First-principles data

GeSn₇ [P4̄3m] by PET-OMAD-S (machine-learned potential) (remark: without LO-TO splitting) → highest-frequency Γ mode without LO–TO splitting 200 cm^-1
Hf₂S₆Ti [P3̄m1], biaxial ε_∥ = +0.8%, (0001) plane by optB88-vdW → theoretical electronic band gap 0.3 eV
CaHfO₆SrZr [F4̄3m], at a pressure of 12 GPa by GLLB-SC → theoretical electronic band gap 6.8 eV
β-AgBiSe₂ by DFT (LDA) (remark: doubtful: the gap is so narrow that the bands may be crossed or inverted) → theoretical electronic band gap 0.0 eV; vs expt.: AgBiSe2 (P-3m1): band gap = 0.6 eV (at an unstated temperature)
Fe₆GaSn [P6̄m2], spin-unpolarized by DFT-PBEsol → DOS near E_F (about ±0.2 eV) 2.595 states/eV per atom, relative energy vs. the run started from ferromagnetic order 347.1 meV per Fe atom
BiSbS3, sheet, +0.8% biaxial strain in its plane by DFT-PBE → theoretical electronic band gap 0.8 eV
wurtzite AlSb [P63mc] by TPSS → E_f -0.1 eV per atom; vs expt.: AlSb (zincblende, F-43m): formation enthalpy = -50.4 kJ/mol (298.15 K)
NiPdSi [P6̄2m], uniaxial strain ε = +3% along [0001] by DFT-PBEsol → DOS near E_F (about ±0.2 eV) 0.259 states/eV per atom, stress along the uniaxial loading direction (positive for tension) 2.204 GPa
WMoO6 [P21/m], -3% uniaxial strain along [001] by r²SCAN+rVV10 → CBM effective mass 0.54 mₑ
Hg₂S₆TeZn₅ [R3m], biaxial ε_∥ = +2%, (0001) plane by SevenNet-l3i5 (machine-learned potential) → energy relative to the unstrained structure 5.412 meV atom⁻¹, mean in-plane stress σ_∥ (positive = tensile) 1.813 GPa
O₈Si₃Sn [Cmmm] by DFT-PBEsol → lowest zone-center optical phonon frequency (negative if imaginary) 176.9 cm^-1, direction-averaged optical dielectric constant 3.752, orientationally averaged refractive index in the long-wavelength limit 1.937
Be₅Cd₃Hg₃S₁₂Zn [P31m] by DFT-r2SCAN → unit-cell parameter a 6.556 Å, c-axis length 12.97 Å, density ρ 4.931 g/cm3, nearest-neighbor distance averaged over all atoms 2.270 Å, shortest Hg–X distance (X in the first shell) 2.480 Å, longest Hg bond length in the first coordination shell 2.546 Å
CaO₃Zr [P4mm] by DFT-PBE (remark: without LO-TO splitting) → highest-frequency Γ mode without LO–TO splitting 590 cm^-1
CoPt [Pm3̄m] by DFT-PBEsol → E_f 0.1 eV per atom; vs expt.: CoPt (P4/mmm): formation enthalpy = -25 kJ/mol (thermochemical compilation)
Mo₂S₆W, ultrathin sheet, under an in-plane biaxial strain of +2.4% by GFN1-xTB (tight binding) → theoretical electronic band gap 1.1 eV
Pt₃Se₁₀Zr₂ [P3̄m1] by GFN1-xTB (tight binding) (remark: doubtful: it relaxed to a cell whose proportions differ from the given one's by over 8%) → mean atomic volume 21 Å³/atom
Al₂Ga₂InSb₅ [R3m], biaxial ε_∥ = +1%, (0001) plane by DFT-PBE → unit-cell parameter a 4.502 Å, c-axis length 54.40 Å, density ρ 4.784 g/cm3, nearest-neighbor distance averaged over all atoms 2.713 Å, shortest Al–X distance (X in the first shell) 2.689 Å, longest Al bond length in the first coordination shell 2.736 Å
weberite-type Ag₂CoF₇Ga by PBE+U → mean atomic volume 14 Å³/atom
AuMnSi [Cm] by DFT-PBE → largest on-site spin moment 3.430 μB
InS [R3m] by PBE+D3(BJ) → mean atomic volume 26 Å³/atom; vs expt.: InS (Pnnm): volume = 23.29 Å³/atom (diffraction)
AlGaN₂ [P3m1] by DFT-PBE → VRH shear modulus G 112.1 GPa, Young's modulus (Voigt–Reuss–Hill average) 279.4 GPa, elastic constant C11 348.9 GPa, elastic constant C12 119.8 GPa, elastic constant C13 86.31 GPa
AlCoIrTi [P4mm], cell parameters taken from TiCoNiAl by DFT-PBEsol → DOS near E_F (about ±0.2 eV) 0.629 states/eV per atom, average Fermi velocity 2.593 10⁵ m/s
Be₃CdO₄ [Pm] by DFT (LDA) → E_f -2.4 eV per atom
STeW [R3m] by PBE+D3(BJ) → E_f -0.5 eV per atom